TlIn$_3$I$_4$ [Pmm2, #25] was studied in r2SCAN+rVV10, where its net magnetic moment μ equals 0.00 Bohr magnetons per atom.
PdIBr [P2$_1$/c, #14] was studied in HSE06, where its calculated smallest direct gap equals 1.75 eV.
Ac$_3$GaBr$_3$ [Pm-3m, #221] was studied in r2SCAN+rVV10, where its formation enthalpy equals -1.54 eV per atom.
LaTcSi [P4/nmm] was studied in PBEsol, where its formation enthalpy equals -0.59 eV per atom.
Within r2SCAN+rVV10, Sn5SiO4(PO4)2 [Cc] is found to have a net magnetic moment μ of 0.00 Bohr magnetons per atom.
Within optB86b-vdW, RbAuCl$_3$ [C2/m, #12] is found to have an average volume per atom of 28.8 Å^3/atom.
Within r²SCAN, TbBS$_3$ [Pna2$_1$, #33] is found to have a hydrostatic piezoelectric coefficient d$_h$ of 2.7 pC/N, a minimum principal strain per unit electric field along the polar axis of -0.3 pC/N, a largest shear component of the piezoelectric tensor d$_{ij}$ of 7.4 pC/N and a highest piezoelectric coupling k² for thickness-shear vibration of 2.0 %.
Within HSE06, LaSb$_2$O$_4$Cl [P4/mmm, #123] is found to have a calculated VBM–CBM gap of 1.51 eV.
Within r²SCAN, KNa(OCN)2 [R3m] is found to have an optical dielectric constant of 2.09, a lowest optical phonon frequency ω$_{opt}$(Γ) of -3 cm-1 and a highest optical phonon frequency for q → 0 including the nonanalytic term of 2326 cm-1.
Within isotropic Eliashberg theory in PBEsol, Lu2CuSi3 [Imm2] is found to have a superconducting transition temperature from isotropic Eliashberg theory of 0.0 K.
Sr$_2$VN$_3$ [C2/c, #15] was studied in the Bethe-Salpeter equation (on r2SCAN's bands), where its BSE binding energy of the lowest singlet exciton equals 0.307 eV, its energy separation from S$_1$ to the first bright excitonic state equals 16 meV, its energy of the first non-dark singlet exciton relative to the lowest singlet equals 16 meV, its total oscillator strength f$_{tot}$ of the first bright exciton equals 1.19 per nm³ and its oscillator strength f of the lowest-energy bright exciton, maximized over light polarization equals 3.6 per nm³.
Within r2SCAN+rVV10, PbHg$_2$I$_3$Cl$_3$ [R3, #146] is found to have a net magnetic moment μ of 0.00 Bohr magnetons per atom.
ordered BiI$_{0.5}$Br$_{0.5}$ [C2/m, #12] was studied in r2SCAN+D4, where its electron band mass equals 0.26 m0.
Within r2SCAN, fully quasi-harmonic, defect chalcopyrite cadmium thioaluminate [I-4, #82] is found to have a direction-averaged CLTE at 300 K (full QHA with r2SCAN) of 6.7 ppm/°C.
Within r²SCAN, LaAuAl$_3$ [I4mm, #107] is found to have a formation enthalpy of -0.72 eV per atom.
MoS2 [P63/mmc] was studied in a calculation of effective masses (r2SCAN on HSE06+D3's structure, without spin-orbit coupling), where its avg. m$_h$* equals 0.66 m0, its DOS effective mass of electrons m$_{de}$ equals 1.82 m0, its lightest principal electron mass equals 0.49 m0, its heaviest principal electron mass equals 0.60 m0, its CB to CB+1 separation ΔE at the CBM k-point equals 0.99 eV and its hole density-of-states effective mass equals 0.68 m0. Measurements on it find a hole mass of 0.8 m_e (2H, in the basal plane, 20 K, ARPES). Measurements on MoS2 (P63/mmc) find an electron mass of 0.85 m_e (approximate, electron-doped surface layer, density of order 1e13 cm-2, ARPES).